Computed values

[WC] CrCo2Ge [P4/mmm]: magnetic moment = 1.00 μB/atom
[r2SCAN+D3(BJ)] ZrPtS4 [P2/m]: lattice constant a = 5.777 Å, lattice constant b = 3.616 Å, lattice constant c = 5.927 Å, density = 5.564 g/cm³, mean distance to the nearest neighbour = 2.447 Å, β of the conventional cell = 92.15 °
[HSE06] MgAl2O4 [R3m], -2.4% uniaxial strain along [11-20]: volume = 9.3 Å³/atom [experimental value: unstrained MgAl2O4 (Fd-3m): volume 9.45 Å³/atom (diffraction)]
[r2SCAN] Ag2ZnSiS4 [Pc], +1% uniaxial strain along [001]: hole mass (harmonic mean over directions) = 0.923 m_e, energy relative to the unstrained cell = 0.330 meV/atom, uniaxial stress, positive in tension = 0.546 GPa
[SevenNet-l3i5 (machine-learned potential)] Rb2K2CdBi2 [R-3m]: bulk modulus = 9 GPa
[r2SCAN+D3(BJ)] V2CAs2 [R-3m]: lattice constant a = 2.969 Å, lattice constant c = 28.63 Å, density = 6.011 g/cm³, mean distance to the nearest neighbour = 2.252 Å, shortest distance from As to its first shell of neighbours = 2.579 Å, longest distance from As to its first shell of neighbours = 2.579 Å
[r2SCAN] Ti5Co6Cu [Immm], -3% [001] uniaxial strain: density of states within about 0.4 eV of the Fermi level = 0.755 states/eV per atom, energy relative to the unstrained cell = 4.675 meV/atom, uniaxial stress, positive in tension = -4.569 GPa
[r2SCAN] Ru3Ir4 [I4/mmm]: volume = 14.0 Å³/atom
[r2SCAN+SOC] PtPd2Zn6 [C2/m]: density of states within about 0.2 eV of the Fermi level = 0.240 states/eV per atom
[HSE06] La2NiTiO6 [R-3] (remark: not the ground state): calculated band gap = 4.25 eV
[PBEsol] Pt2Pd8MgInGe2 [I4/mmm], biaxial ε∥ = +2.4%, (001) plane: density of states within about 0.4 eV of the Fermi level = 0.615 states/eV per atom, energy relative to the unstrained cell = 8.020 meV/atom, mean in-plane stress, positive in tension = 3.545 GPa
[rev-vdW-DF2] D03 Fe3Si, ferromagnetic configuration: density of states within about 0.4 eV of the Fermi level = 0.942 states/eV per atom, spin polarisation near the Fermi level = 15.94 %, largest spin moment on one atom = 2.448 μB [experimental value: Fe3Si (Cu2MnAl type, Fm-3m): ordered moment 2.15 μB (for Fe, Fe II site)]